ordered RuGe0.25Si0.75 (R3) was studied in PET-OMat-S (machine-learned potential), where its bulk modulus K equals 187 GPa.
cubic PbZrO3 (Pm-3m) was studied in DFT (PBE) (remark: doubtful: it includes the strain energy of another functional's geometry), where its total energy with respect to the Amm2 structure equals 43.39 meV per atom.
Within r2SCAN meta-GGA, an atomically thin sheet of ordered W0.5Mo0.5S2 (-0.75% in-plane uniaxial strain perpendicular to the shortest lattice vector) is found to have an E_vac − E_CBM of 4.2 eV.
A sheet of InGaSe2 (+0.8% uniaxial strain along a shortest lattice vector) was studied in DFT (PBEsol), where its calculated Eg (direct) equals 1.767 eV.
Within HSE06@PBE, rhombohedral CsGeI3 (-1% (11-20) biaxial strain) is found to have a calculated Eg (direct) of 0.980 eV. Experiment gives unstrained CsGeI3 (R3m) a band gap of 1.6 eV.
ordered W0.5Mo0.5N (P-3m1) was studied in DFT (PBE), where its ΔEf equals -0.3 eV/atom.
Within GLLB-SC, a sheet of GeS (+0.5% biaxial strain in its plane) is found to have a calculated bandgap of 2.4 eV.
InScO3 (P63/mmc) (+1.5% biaxial strain in the (0001) plane) was studied in DFT (PBEsol), where its out-of-plane strain normal to (0001) equals -1.141 %.
PbGe7 (P3m1) was studied in DFT (PBE), where its density of states within about 0.2 eV of the Fermi energy equals 0.143 states/eV per atom.
Within DFT (PBEsol), ordered Sn0.2Si0.8C (I-4) (3 GPa) is found to have a volume of 11 Å³ per atom.
Within r2SCAN+D3(BJ)+SOC, ordered Hf0.5Zr0.5O2 (P-4m2) is found to have a calculated Eg (direct) of 4.941 eV.
ordered Ni3Ga0.5Al0.5 (P4/mmm) (-1.5% (001) biaxial strain) was studied in PET-OMat-S (machine-learned potential), where its strain-induced change in total energy equals 3.451 meV per atom and its average of the two in-plane principal stresses (tension taken as positive) equals -3.407 GPa.
Cu2Pt3 (P-3m1) was studied in rSCAN, where its calculated bandgap equals 0.0 eV.
Within DFT (PBEsol), RbKZn2F6 (P4/mmm) is found to have a ΔEf of -2.5 eV/atom.
Within DFT (PBEsol), Ru4Ir (I4/mmm) is found to have a density of states within about 0.2 eV of the Fermi energy of 1.031 states/eV per atom.
AlGaB2N4 (Amm2) was studied in DFT (PBEsol), where its me* equals 0.48 m₀.
Within HSE06 hybrid DFT, MnCl2 (C2/m) (-3.6% (001) biaxial strain, out-of-plane dimension fixed) is found to have a calculated bandgap of 4.7 eV.
CdS (P63mc) was studied in DFT (PBEsol), where its frequency of the lowest Γ-point optical mode (negative values denote imaginary frequencies) equals 36.66 cm⁻¹.
Within revPBE, ordered Sn0.3Ge0.4Si0.3 (Cm) (+1.6% (100) biaxial strain) is found to have a calculated bandgap of 0.0 eV.
AlB5P6 (Amm2) was studied in optB86b-vdW, where its calculated bandgap equals 0.0 eV.
Within rigid-ion Morse (force field), Zr2SnSiO8 (I-4m2) (+2% biaxial strain in the (001) plane) is found to have a volume of 13 Å³ per atom.
HPbOCl (Pnma) (applied [001]–[010] shear of +2.25%) was studied in rev-vdW-DF2, where its hole effective mass mh* harmonically averaged over directions equals 1.556 m₀, its strain-induced change in total energy equals 0.160 meV per atom and its shearing stress (τ) equals 0.151 GPa.
BaCaZr2O6 (P4/mmm) (on the lattice of SrCaZr2O6) was studied in DFT (PBE), where its me* equals 0.50 m₀.
delafossite CuAlO2 (R-3m) was studied in DFT (PBE), where its frequency of the lowest Γ-point optical mode (negative values denote imaginary frequencies) equals 152.1 cm⁻¹, its relative permittivity εr (electronic contribution, averaged over directions) equals 5.511, its static refractive index n(0) averaged over directions equals 2.348 and its extraordinary minus ordinary refractive index equals -0.308. In experiments on it, the electronic permittivity is 5.1 (single crystal, in the basal plane, fit to refractive-index dispersion from interference fringes).
Within DFT-LDA, CoNi4Si10 (I4/m) (at 2.5 GPa) is found to have a volume of 12 Å³ per atom.
Within DFT (PBEsol), InGaZnO4 (R3m) (-0.5% uniaxial strain along [11-20]) is found to have an average strain perpendicular to the loading direction of 0.176 %.
Sr5Zn4Al (P4/mmm) was studied in DFT (PBEsol), where its ΔEf equals -0.1 eV/atom.
Within DFT (PBEsol), HfSi5C3Ge3 (P3m1) is found to have a calculated bandgap of 0.0 eV.
Within DFT (PBEsol), Fe6PtNi (P4/mmm) (+1.5% uniaxial strain along [110], other dimensions held) is found to have a calculated bandgap of 0.0 eV.
ZrGe3O8 (Cm) was studied in DFT (PBEsol), where its calculated bandgap equals 1.8 eV.
Within DFT (PBE), In2AlAs3 (I-4m2) (-2.4% biaxial strain in the (110) plane) is found to have a volume of 27 Å³ per atom.
Within r2SCAN meta-GGA, a sheet of GeSb2Se4 is found to have a calculated Eg (direct) of 0.509 eV.